First-principles data

compound  symmetry  system  experiment  functional  remark  top zone-centre optical mode [cm⁻¹]
InCuS2  P3m1  -  InCuS2 (I-42d): highest zone-centre phonon = 328 cm⁻¹ (infrared spectroscopy)  DFT (PBEsol)  without LO-TO splitting  356
B1 lithium chloride  -  at 2.5 GPa  LiCl (Fm-3m): highest zone-centre phonon = 201 cm⁻¹ (film, far-infrared transmission)  DFT (PBEsol)  without LO-TO splitting  250